{"formula": "NbAg2Au2", "sg": "Cm", "xc": "optB88-vdW", "DOS near EF (about ±0.4 eV) [states/eV per atom]": 0.762}
{"formula": "Sn13C", "sg": "I-4m2", "xc": "LDA", "DOS near EF (about ±0.4 eV) [states/eV per atom]": 0.173}
{"formula": "LaY3Ag2", "sg": "P4/mmm", "xc": "r2SCAN", "DOS near EF (about ±0.4 eV) [states/eV per atom]": 1.047}
{"formula": "Cu2Au7", "sg": "P-31m", "xc": "r2SCAN", "DOS near EF (about ±0.4 eV) [states/eV per atom]": 0.261, "highest zone-center phonon frequency of the computed cell [cm^-1]": 171.8}
{"formula": "In2Al2N3As", "sg": "Pm", "xc": "PBEsol", "DOS near EF (about ±0.4 eV) [states/eV per atom]": 0.142}
{"formula": "Pt5Se6Te4", "sg": "P3m1", "xc": "LDA", "DOS near EF (about ±0.4 eV) [states/eV per atom]": 0.347}
{"formula": "Ti2Ni3", "sg": "C2/m", "xc": "PBEsol", "DOS near EF (about ±0.4 eV) [states/eV per atom]": 0.885}
{"formula": "NiPdO2", "sg": "I4122", "xc": "SCAN+rVV10", "DOS near EF (about ±0.4 eV) [states/eV per atom]": 0.329}
{"formula": "WCo", "sg": "Pmma", "xc": "r2SCAN", "DOS near EF (about ±0.4 eV) [states/eV per atom]": 0.838, "highest zone-center phonon frequency of the computed cell [cm^-1]": 267.3}
{"formula": "Ca5NbO6", "sg": "C2/m", "case": "+2.4% uniaxial strain along [100], other dimensions held", "xc": "WC", "DOS near EF (about ±0.4 eV) [states/eV per atom]": 0.484}
{"formula": "Hf4AlPb", "sg": "I422", "xc": "LDA", "DOS near EF (about ±0.4 eV) [states/eV per atom]": 0.715}
{"formula": "MgPt3Se8", "sg": "R-3m", "xc": "rVV10", "DOS near EF (about ±0.4 eV) [states/eV per atom]": 0.496, "elastic stiffness constant C11 [GPa]": 98.45, "elastic stiffness constant C12 [GPa]": 43.33, "elastic stiffness constant C13 [GPa]": 24.07, "elastic stiffness constant C33 [GPa]": 69.95, "elastic stiffness constant C44 [GPa]": -4.50}
{"formula": "Pt10SnGe", "sg": "P-1", "xc": "r2SCAN", "DOS near EF (about ±0.4 eV) [states/eV per atom]": 0.763}
{"formula": "HfNb2C2", "sg": "C2/m", "xc": "mBEEF", "DOS near EF (about ±0.4 eV) [states/eV per atom]": 0.310}
{"formula": "AuInSn", "sg": "Pmn21", "xc": "PBEsol", "DOS near EF (about ±0.4 eV) [states/eV per atom]": 0.403, "Voigt–Reuss–Hill shear modulus [GPa]": 17.65, "Hill Young's modulus EH [GPa]": 48.59, "directionally averaged bare plasma frequency [eV]": 5.940, "directionally averaged resistivity–mean free path product [10⁻¹⁶ Ω m²]": 13.01, "Voigt-Reuss-Hill Poisson ratio ν_VRH": 0.377}
{"formula": "SrCdCu4O6", "sg": "Pmm2", "case": "under biaxial strain of +1.2% in the (001) plane", "xc": "WC", "DOS near EF (about ±0.4 eV) [states/eV per atom]": 0.306}
{"formula": "Ga2Al4N3As3", "sg": "P3m1", "xc": "r2SCAN", "DOS near EF (about ±0.4 eV) [states/eV per atom]": 0.061}
{"formula": "LuTi2Ga4", "sg": "I4/mmm", "xc": "WC", "DOS near EF (about ±0.4 eV) [states/eV per atom]": 0.793}
{"formula": "HfMn4Zn", "sg": "F-43m", "xc": "HSE06", "DOS near EF (about ±0.4 eV) [states/eV per atom]": 0.727, "highest zone-center phonon frequency of the computed cell [cm^-1]": 336.8}
{"formula": "YCo2P2", "sg": "Fmmm", "xc": "PBEsol", "DOS near EF (about ±0.4 eV) [states/eV per atom]": 0.563, "spin polarization around the Fermi energy [%]": -0.98, "largest on-site spin moment [μB]": 0.596}
{"formula": "TiTa2Mo", "sg": "Immm", "xc": "SOGGA", "DOS near EF (about ±0.4 eV) [states/eV per atom]": 1.168}
{"formula": "Cd7S2Se2Te3", "sg": "C2/m", "xc": "optB88-vdW", "DOS near EF (about ±0.4 eV) [states/eV per atom]": 0.264}
{"formula": "MoW2Rh5", "sg": "Amm2", "xc": "LDA", "DOS near EF (about ±0.4 eV) [states/eV per atom]": 0.772}
{"formula": "CuAu-I-type MnPd", "case": "under biaxial strain of -0.5% in the (001) plane", "measured": "unstrained MnPd (CuAuI type, P4/mmm): ordered moment = 4.4 μB (for Mn, 298 K, neutron diffraction)", "xc": "r2SCAN", "DOS near EF (about ±0.4 eV) [states/eV per atom]": 0.326, "highest zone-center phonon frequency of the computed cell [cm^-1]": 213.4, "largest on-site spin moment [μB]": 4.238, "E_strain [meV per atom]": 0.294, "average in-plane stress (tensile positive) [GPa]": -0.582}
{"formula": "NiPd2Sn", "sg": "P4/mmm", "xc": "LDA", "DOS near EF (about ±0.4 eV) [states/eV per atom]": 0.616, "enthalpy of mixing ΔH_mix from the Pm-3m end members Pd3Sn and Ni3Sn [meV per atom]": 38.19}
{"formula": "Ti10CdIn", "sg": "C2/m", "case": "-1% [100] uniaxial strain", "xc": "r²SCAN+rVV10", "DOS near EF (about ±0.4 eV) [states/eV per atom]": 1.215}
{"formula": "Ti2NbIn", "sg": "Cmmm", "xc": "r²SCAN+D3(BJ)", "DOS near EF (about ±0.4 eV) [states/eV per atom]": 1.003}
{"formula": "Sr4CdAg3In4", "sg": "Pm", "xc": "r2SCAN", "DOS near EF (about ±0.4 eV) [states/eV per atom]": 0.468, "highest zone-center phonon frequency of the computed cell [cm^-1]": 147.9, "enthalpy of mixing ΔH_mix from the Imm2 end members SrAgIn and SrCdIn [meV per atom]": -4.363}
{"formula": "Y6Zn3Al2Ga", "sg": "Immm", "xc": "LDA", "DOS near EF (about ±0.4 eV) [states/eV per atom]": 0.656}
{"formula": "rhodium monoboride (RhB)", "sg": "I4/mmm", "xc": "r2SCAN", "DOS near EF (about ±0.4 eV) [states/eV per atom]": 0.390, "highest zone-center phonon frequency of the computed cell [cm^-1]": 693.8}
{"formula": "ZrSnSe4", "sg": "P2/m", "xc": "r²SCAN+D3(BJ)", "DOS near EF (about ±0.4 eV) [states/eV per atom]": 0.228, "highest zone-center phonon frequency of the computed cell [cm^-1]": 250.3, "enthalpy of mixing ΔH_mix from the R-3m end members SnSe2 and ZrSe2 [meV per atom]": 59.00}
{"formula": "L10 FePt", "sg": "P4/mmm", "measured": "ordered moment = 2.8 μB (for Fe, by neutron diffraction, on a bulk sample)", "xc": "r2SCAN", "DOS near EF (about ±0.4 eV) [states/eV per atom]": 0.613, "spin polarization around the Fermi energy [%]": -54.40, "largest on-site spin moment [μB]": 3.288}